First-principles data

Na3Mg2IrO6 (space group C2/m) | r2SCAN meta-GGA | cell volume per atom 11 Å³ per atom
orthorhombic BaCu2Zn (space group Pmmn) | r2SCAN meta-GGA | cell volume per atom 22 Å³ per atom
orthorhombic GaSnF5 (space group Immm) | r2SCAN meta-GGA | cell volume per atom 16 Å³ per atom
alpha-NdB3O6 | r2SCAN meta-GGA | cell volume per atom 10 Å³ per atom [expt.: volume = 10.18 Å³/atom (diffraction)]
monoclinic KIn2PaCl8 (space group P2/m) | r2SCAN+rVV10 | cell volume per atom 33 Å³ per atom
rhombohedral KCoF6 (space group R-3m) | r2SCAN+U | cell volume per atom 14 Å³ per atom
orthorhombic Na2BiCrF8 (space group Cmmm) | r2SCAN+U | cell volume per atom 14 Å³ per atom
orthorhombic PdAu2Zn8 (space group Imm2) | r2SCAN meta-GGA | cell volume per atom 15 Å³ per atom
monoclinic Zr2CoGe2 (space group C2/m) | r2SCAN meta-GGA | cell volume per atom 17 Å³ per atom
RbGaPo2 (space group I4/mcm) | r2SCAN+rVV10 | cell volume per atom 36 Å³ per atom
monoclinic Ca4HgBr8 (space group C2/m) | r2SCAN+rVV10 | cell volume per atom 34 Å³ per atom
monoclinic Zn2Cr2O7 (space group Cm) | r2SCAN+U | cell volume per atom 12 Å³ per atom